First-principles data

Q: What does r²SCAN+rVV10 give for vanadium platinum telluride (VPtTe<sub>4</sub>) [P2/m] ((100)-plane biaxial strain: +3%)?
A: The DOS near E<sub>F</sub> (about ±0.2 eV) is 0.480 states/eV per atom, the spin polarization near E<sub>F</sub> is 27.15 % and the largest single-site spin moment (m<sub>max</sub>) is 1.922 μB.

Task: estimate the DFT-LDA result for BaMnAsBi [I4/mmm].
Answer: calculated E<sub>gap</sub> 0.0 eV

Task: estimate the DFT (PBEsol) result for rocksalt zinc oxide ((001)-plane biaxial strain: +0.5%).
Answer: strain energy E<sub>s</sub> 0.288 meV per atom and avg. in-plane stress (+ = tension) 1.100 GPa

Task: estimate the DFT-LDA result for Zr2SiN4 [Pm].
Answer: V/N 14 Å^3/atom

Task: estimate the DFT (PBEsol) result for the Pd-Cu-Pb compound Pd<sub>2</sub>CuPb [P-6m2] (at 4 GPa).
Answer: V/N 17 Å^3/atom

Q: What does DFT (PBEsol) give for Sr2TiSnO6 [Fm-3m] (-1% biaxial strain in the (001) plane)?
A: The strain energy E<sub>s</sub> is 3.134 meV per atom and the avg. in-plane stress (+ = tension) is -3.771 GPa.

Q: What does RPBE give for C15 ZrZn<sub>2</sub>?
A: The DOS near E<sub>F</sub> (about ±0.2 eV) is 1.324 states/eV per atom, the arithmetic mean of the Voigt and Reuss shear moduli is 61.45 GPa, the aggregate Young's modulus Y (VRH) is 153.8 GPa, the elastic stiffness constant C<sub>11</sub> is 182.0 GPa, the elastic stiffness constant C<sub>12</sub> is 63.92 GPa and the elastic stiffness constant C<sub>44</sub> is 63.10 GPa.

Q: What does WC give for CsCl-type HfCo (remark: not the ground state)?
A: The net magnetization is 0.2 Bohr magnetons per atom.

Task: estimate the DFT (PBEsol) result for indium gallium aluminum phosphide (InGa<sub>2</sub>Al<sub>2</sub>P<sub>5</sub>) [R3m] ((11-20)-plane biaxial strain: +3%).
Answer: average electron effective mass 0.11 m_e

Q: What does AM05 give for vanadium tin sulfide (VSnS<sub>4</sub>) [Cmmm] (at 1 GPa)?
A: The V/N is 20 Å^3/atom.

Q: What does DFT (PBEsol) give for Ge<sub>6</sub>STe<sub>5</sub> [P1] ((001)-plane biaxial strain: +1%)?
A: The unit-cell parameter a is 4.234 Å, the unit-cell parameter b is 7.205 Å, the lattice constant c is 10.76 Å, the D<sub>calc</sub> is 6.034 g/cm^3, the mean nearest-neighbour distance is 2.708 Å and the shortest Ge–neighbor distance in the first coordination shell is 2.506 Å.

Task: estimate the PBE+D3(BJ) result for Sb2Se2Te [R3m] (+1% biaxial strain in the (0001) plane).
Answer: strain energy E<sub>s</sub> 1.413 meV per atom and avg. in-plane stress (+ = tension) 0.823 GPa

Task: estimate the GLLB-SC result for ordered WSe<sub>1.5</sub>Te<sub>0.5</sub> [P-6m2] (ordered P3m1 structure with 15% unlike-atom pairs).
Answer: average electron effective mass 0.43 m_e

Task: estimate the DFT (PBEsol) result for TaW3O8 [Pmmm].
Answer: DOS near E<sub>F</sub> (about ±0.4 eV) 0.376 states/eV per atom

Q: What does DFT (PBEsol) give for an isolated sheet of Zn<sub>2</sub>PBr?
A: The calculated minimum direct band gap is 0.302 eV.

Task: estimate the PBE0@PBE result for hafnium oxide (HfO<sub>2</sub>) [Pca2<sub>1</sub>] (applied [100]–[010] shear of +3%).
Answer: calculated minimum direct band gap 7.271 eV
In the lab, unstrained HfO2 (monoclinic, P21/c) shows a smallest direct gap of 5.61 eV (powder, 300 K, diffuse reflectance).